DFT results

Calculations on MgCd2SeSTe [Cm] with r²SCAN+SOC yield an electron effective mass m* of 0.16 m_e. Calculations on MgZn2SeTe2 [P3m1] with revTPSS yield an atomic volume of 28.0 A^3/atom. With vdW-DF2, we obtain for Rb2V2Br5Cl [Amm2] (remark: not the ground state) a formation energy per atom of -1.57 eV atom⁻¹. Calculations on Li6YLuAs4 [C2/m] ((100) biaxial strain, ε = +1%) with r2SCAN yield a computed VBM–CBM gap of 0.47 eV. Calculations on Cu2HgSnSe3Te [Cm] (-1.5% equibiaxial strain in (010), other strain components zero) with r2SCAN yield a N(E) within ~0.2 eV of E_F of 0.054 states/eV per atom, an energy relative to the unstrained structure of 4.953 meV atom⁻¹ and a direction-averaged in-plane stress σ_ip (positive for tension) of -2.100 GPa. Calculations on GaTaO4 [F-43m] with MACE-MPA-0+D3(BJ) (machine-learned potential) yield an atomic volume of 25.5 A^3/atom. With PET-OMAD-S (machine-learned potential), we obtain for In4AlP4Sb [Imm2] (uniaxial ε_[010] = +1.5%, ε_⊥ = 0) an energy relative to the unstrained structure of 1.817 meV atom⁻¹ and an applied uniaxial stress (σ > 0 for tension) of 1.492 GPa. With DD-RSH-CAM, we obtain for MgGeSb2O8 [C2/m] a computed VBM–CBM gap of 4.16 eV. Calculations on RhCu2Al4 [Cmmm] with r2SCAN yield a N(E) within ~0.2 eV of E_F of 0.228 states/eV per atom. Calculations on Zr2PdCu3In2 [P-4m2] with r2SCAN yield a ρ(300 K) of 19.5 μΩ-cm. With HISS, we obtain for ordered Si0.125Ge0.875 [P-4m2] (uniaxially strained by -2% along [110]) a computed smallest direct gap of 1.290 eV, an energy relative to the unstrained structure of 3.313 meV atom⁻¹ and an applied uniaxial stress (σ > 0 for tension) of -2.378 GPa. With PBEsol, we obtain for ScHfGe4 [Pm] an atomic volume of 17.5 A^3/atom. With r²SCAN+D3(BJ), we obtain for TeAsI [P3m1] (remark: without LO-TO splitting) a top zone-centre optical mode of 218 cm^-1. Calculations on Ge2Si3 [R-3m] with HSE06 (remark: doubtful: it includes the strain energy of another functional's geometry) yield a formation energy per atom of 0.02 eV atom⁻¹. With SevenNet-0 (machine-learned potential), we obtain for MnMoN2 [P63/mmc] (remark: not the ground state) a min. optical phonon freq. at Γ (imag. as negative) of -124.8 cm^-1. Calculations on SrMgCu2Hg2 [P-3m1] with r2SCAN yield a min. optical phonon freq. at Γ (imag. as negative) of 50.60 cm^-1. With LDA, we obtain for delta-TiN ((111) biaxial strain, ε = -2.4%) a basal-plane ρλ of 5.677 10⁻¹⁶ Ω m², a c-axis resistivity–mean free path product of 6.060 10⁻¹⁶ Ω m², an energy relative to the unstrained structure of 21.70 meV atom⁻¹ and a direction-averaged in-plane stress σ_ip (positive for tension) of -16.06 GPa. Calculations on Mg2SnSe4 [I-42m] with HSE06 yield a formation energy per atom of -0.96 eV atom⁻¹. Calculations on In4AsBi3 [Pmm2] with PBEsol yield a formation energy per atom of 0.01 eV atom⁻¹. With LDA, we obtain for chalcopyrite In0.5Ga0.5P [I-42d] a relative energy E_rel (reference: P-4m2 structure) of -13.48 meV atom⁻¹. With r2SCAN, we obtain for NaRuO3 [P21/m] a N(E) within ~0.2 eV of E_F of 0.306 states/eV per atom, a spin polarization around the Fermi energy of 99.99 % and a largest local spin magnetic moment μ_spin of 0.489 μ_B. Calculations on AlSe [Immm] with LDA yield an atomic volume of 19.4 A^3/atom. Calculations on HfCo2Au [P4/mmm] with BEEF-vdW yield a formation energy per atom of -0.26 eV atom⁻¹. With PBEsol, we obtain for NaRhSe2 [P-3m1] a computed VBM–CBM gap of 0.52 eV. Calculations on CsCdZn3As3 [Pmm2] with r²SCAN+rVV10 yield an atomic volume of 24.0 A^3/atom. Calculations on Ir4Cu [I4/m] with r²SCAN+D3(BJ) yield a N(E) within ~0.4 eV of E_F of 0.861 states/eV per atom. In the lab, HBr (Cmc21) at ambient pressure shows a volume of 23.36 Å³/atom (diffraction). With rVV10, we obtain for HBr phase III (under 1 GPa pressure) an atomic volume of 19.6 A^3/atom. In experiments on unstrained TaPd2 (Immm), the volume is 15.36 Å³/atom (diffraction). With rVV10, we obtain for TaPd2 [Immm] (uniaxially strained by -1.5% along [001]) an atomic volume of 16.2 A^3/atom. With HSE06, we obtain for Al7As2Sb5 [R3m] a computed smallest direct gap of 1.106 eV. Calculations on LaGaTeSe [Pmc21] with r2SCAN yield an atomic volume of 27.1 A^3/atom. With PBEsol, we obtain for NaLiAl2Se4 [I-4] a min. optical phonon freq. at Γ (imag. as negative) of 61.08 cm^-1, a mean high-frequency relative permittivity of 4.936, a static refractive index n(0) averaged over directions of 2.222 and a birefringence (n_e − n_o) of 0.021. Calculations on CaZn4Te5 [I-4m2] with PET-OMAD-S (machine-learned potential) yield a min. optical phonon freq. at Γ (imag. as negative) of 12.55 cm^-1.